compound & symmetry & method & result & measured \\
\hline
Cs$_{2}$OHI & P2$_{1}$/m & DFT-HSE06 & calculated minimum direct energy gap 4.71 eV & - \\
Ge$_{2}$H$_{6}$ICl & Cm & rev-vdW-DF2 & calculated minimum direct energy gap 3.55 eV & - \\
BaLi$_{4}$S$_{3}$ & I$\bar{4}$2m & r²SCANh & calculated minimum direct energy gap 3.84 eV; ρ$_{calc}$ 2.55 g/cc; formation energy ΔE$_{cp}$ relative to the most competing phases 374 meV per atom & - \\
LuYCl6 & Amm2 & DFT-HSE06 & calculated minimum direct energy gap 4.98 eV & - \\
yttrium sesquitelluride & P2$_{1}$/m & r²SCAN+rVV10 & calculated minimum direct energy gap 0.36 eV & - \\
cubic rubidium cadmium trifluoride & Pm$\bar{3}$m & DFT-HSE06 & calculated minimum direct energy gap 7.00 eV & - \\
caesium hexafluorosilicate & Fm$\bar{3}$m & DFT-HSE06 & calculated minimum direct energy gap 9.33 eV & - \\
Cr$_{3}$F$_{7}$ & P$\bar{1}$ & r²SCAN+U & calculated minimum direct energy gap 2.26 eV & - \\
TlLi$_{5}$S$_{4}$ & P$\bar{3}$m1 & r²SCAN+rVV10 & calculated minimum direct energy gap 0.77 eV & - \\
K2CuTaSe4 & P-42m & DFT-HSE06 & calculated minimum direct energy gap 3.01 eV; ρ$_{calc}$ 2.82 g/cc; formation energy ΔE$_{cp}$ relative to the most competing phases 43 meV per atom & - \\
TaSrF$_{7}$ & Cmcm & DFT-HSE06 & calculated minimum direct energy gap 7.25 eV & - \\
ThNiPb & F-43m & DFT-HSE06 & calculated minimum direct energy gap 0.64 eV & - \\
HfCaF$_{6}$ & Cmcm & DFT-HSE06 & calculated minimum direct energy gap 9.39 eV; ρ$_{calc}$ 3.21 g/cc; formation energy ΔE$_{cp}$ relative to the most competing phases 42 meV per atom & - \\
Ga$_{4}$As$_{2}$O$_{9}$ & P321 & DFT-HSE06 & calculated minimum direct energy gap 5.32 eV & - \\
GaB2AsO6 & C2 & DFT-r2SCAN & calculated minimum direct energy gap 4.99 eV & - \\
tantalum oxide dichloride & C2/m & DFT-HSE06 & calculated minimum direct energy gap 1.93 eV & - \\
Na3TcO4 & Pmn21 & DFT-r2SCAN & calculated minimum direct energy gap 1.86 eV & - \\
barium cadmium tantalate & P$\bar{3}$m1 & r²SCANh & calculated minimum direct energy gap 5.12 eV; calculated electronic band gap E$_{g}$ with SOC included 4.81 eV; ρ$_{calc}$ 7.89 g/cc; formation energy ΔE$_{cp}$ relative to the most competing phases -53 meV per atom & - \\
SnThF$_{6}$ & P3 & DFT-HSE06 & calculated minimum direct energy gap 6.00 eV & - \\
ordered W$_{0.5}$Mo$_{0.5}$F$_{3}$ & R$\bar{3}$ & r²SCAN+U & calculated minimum direct energy gap 4.10 eV & - \\
AlBN$_{2}$ & P2$_{1}$/c & DFT-HSE06 & calculated minimum direct energy gap 4.75 eV & - \\
Na2FeBr4 & Cmmm & r²SCAN+U & calculated minimum direct energy gap 3.10 eV & - \\
KF$_{3}$ & R$\bar{3}$m & r²SCAN+rVV10 & calculated minimum direct energy gap 2.82 eV & - \\
ZnKSb & P2$_{1}$3 & DFT-HSE06 & calculated minimum direct energy gap 1.64 eV & - \\
Sn$_{3}$Sc$_{2}$I$_{8}$Br$_{4}$ & C2/m & DFT-HSE06 & calculated minimum direct energy gap 2.12 eV & - \\
zirconium nitride chloride & P3m1 & DFT-HSE06 & calculated minimum direct energy gap 4.53 eV & ZrNCl (R-3m): smallest direct gap 3.4 eV (at an unstated temperature, by optical absorption) \\
Ac2ThN2H4 & I-4m2 & r²SCANh & calculated minimum direct energy gap 2.26 eV; ρ$_{calc}$ 7.90 g/cc; formation energy ΔE$_{cp}$ relative to the most competing phases -10 meV per atom & - \\
Ruddlesden-Popper barium orthostannate & - & DFT-HSE06 & calculated minimum direct energy gap 4.73 eV & - \\
orthorhombic zinc dichloride & - & DFT-HSE06 & calculated minimum direct energy gap 5.59 eV & - \\
FeCuCs$_{2}$Cl$_{6}$ & I4/mmm & r²SCAN+rVV10 & calculated minimum direct energy gap 0.51 eV & - \\
Na3LaAs2 & P-3m1 & DFT-HSE06 & calculated minimum direct energy gap 2.04 eV & - \\
AuRbTe & Pmma & DFT-PBE & calculated minimum direct energy gap 1.42 eV & - \\